Calculated properties

NaCl-type CaSe by HSE06+D3 => second-order elastic constant C$_{33}$ 136 GPa, second-order elastic constant C$_{44}$ 29.5 GPa, second-order elastic constant C$_{66}$ 29.5 GPa
antifluorite PbMg$_{2}$ by r²SCANh => second-order elastic constant C$_{33}$ 83.6 GPa, second-order elastic constant C$_{44}$ 38.3 GPa, second-order elastic constant C$_{66}$ 38.3 GPa [measured: C44 30.9 GPa]
chalcopyrite GaCuS$_{2}$ by BEEF-vdW => second-order elastic constant C$_{33}$ 98.2 GPa, second-order elastic constant C$_{44}$ 46.9 GPa, second-order elastic constant C$_{66}$ 48.5 GPa
filled skutterudite Os$_{4}$CeP$_{12}$ by B3LYP => second-order elastic constant C$_{33}$ 336 GPa, second-order elastic constant C$_{44}$ 123 GPa, second-order elastic constant C$_{66}$ 123 GPa
sillenite-type Bi$_{12}$GeO$_{20}$ by rev-vdW-DF2 => second-order elastic constant C$_{33}$ 122 GPa, second-order elastic constant C$_{44}$ 26.1 GPa, second-order elastic constant C$_{66}$ 26.1 GPa [measured: C44 25.5 GPa (cubic, single crystal)]
Li2O (Fm-3m) by r2SCAN => second-order elastic constant C$_{33}$ 219 GPa, second-order elastic constant C$_{44}$ 63.7 GPa, second-order elastic constant C$_{66}$ 63.7 GPa [measured: C44 59 GPa (300 K, inelastic neutron scattering)]
rock-salt YbS (Fm-3m) by optB88-vdW => second-order elastic constant C$_{33}$ 155 GPa, second-order elastic constant C$_{44}$ 38.3 GPa, second-order elastic constant C$_{66}$ 38.3 GPa
RhSb3 (Im-3) by LDA => second-order elastic constant C$_{33}$ 205 GPa, second-order elastic constant C$_{44}$ 51.1 GPa, second-order elastic constant C$_{66}$ 51.1 GPa
L12 ScAl3 (Pm-3m) by revTPSS => second-order elastic constant C$_{33}$ 192 GPa, second-order elastic constant C$_{44}$ 79.1 GPa, second-order elastic constant C$_{66}$ 79.1 GPa
B2 CoAl (Pm-3m) by optB88-vdW => second-order elastic constant C$_{33}$ 303 GPa, second-order elastic constant C$_{44}$ 136 GPa, second-order elastic constant C$_{66}$ 136 GPa
hexagonal ReB$_{2}$ (P6$_{3}$/mmc) by B3LYP => second-order elastic constant C$_{33}$ 1038 GPa, second-order elastic constant C$_{44}$ 254 GPa, second-order elastic constant C$_{66}$ 250 GPa [measured: C33 1023 GPa (hexagonal ReB2 type, 295 K, resonant ultrasound spectroscopy), C44 269 GPa (hexagonal ReB2 type, 295 K, resonant ultrasound spectroscopy), C66 241 GPa (hexagonal ReB2 type, 295 K, resonant ultrasound spectroscopy)]
wurtzite AlN by optB88-vdW => second-order elastic constant C$_{33}$ 368 GPa, second-order elastic constant C$_{44}$ 115 GPa, second-order elastic constant C$_{66}$ 128 GPa [measured: C33 388.5 GPa (single crystal, 300 K), C44 125 GPa, C66 131 GPa (single crystal, ultrasonic pulse-echo)]